Computed values

Compound & Symmetry & System & experiment & Theory & Remark & Result \\
\hline
CaMgSeS & Amm2 & -1.2% uniaxial strain along [010] & - & rSCAN & - & calculated Eg (direct) 3.219 eV \\
TiPdGe & P-62m & +3.6% biaxial strain in the (0001) plane, other dimensions held & - & SevenNet-0 (machine-learned potential) & - & lowest zone-centre optic mode frequency (negative when imaginary) 50.01 cm⁻¹ \\
Si2GeSn & R3m & at 2 GPa & - & DFT-HSE06 & - & calculated bandgap 0.45 eV \\
Co2VSi3 & P-4m2 & - & - & DFT-r2SCAN & - & crystallographic density Dx 5.440 g cm⁻³; ⟨dNN⟩ 2.319 Å; unit-cell parameter a 3.755 Å; unit-cell parameter c 5.478 Å; mean distance d_avg of the 4 nearest atoms from the V site 2.309 Å \\
cubic AuInPd & F-43m, cubic & - & - & DFT-r2SCAN & doubtful: the cell and its end members may not have kept one structure & mixing energy relative to AuIn2 and AuPd2 in the Fm-3m structure -229.0 meV atom⁻¹ \\
chalcopyrite AgTlSe2 & - & (100)-plane biaxial strain: -1.5% & unstrained AgTlSe2 (P-31m): volume 28.01 Å³/atom (diffraction) & CAM-B3LYP & - & atomic volume 29.3 Å³ per atom \\
rhombohedral NaLi2Ag3C6 & R32, rhombohedral & - & - & MGGAC & - & harmonic mean of the directional hole effective masses 1.356 m_e \\
tetragonal Ti4Ir & I4/m, tetragonal & - & - & TM & - & formation energy -0.42 eV per atom \\
orthorhombic Cu2CdHfS2Se2 & Fmm2, orthorhombic & - & - & SevenNet-0 (machine-learned potential) & without LO-TO splitting & top zone-centre optical mode 332 cm⁻¹ \\
hexagonal SrPt3In2 & P6/mmm, hexagonal & - & - & DFT-PBEsol & - & bulk modulus K 123 GPa \\
trigonal Ga2Al2P3Bi & P3m1, trigonal & - & - & SevenNet-0 (machine-learned potential) & without LO-TO splitting & top zone-centre optical mode 392 cm⁻¹ \\
monoclinic ordered YSn0.25Ge0.75 & Cm, monoclinic & - & - & MACE-MPA-0 (machine-learned potential) & - & formation energy -0.85 eV per atom \\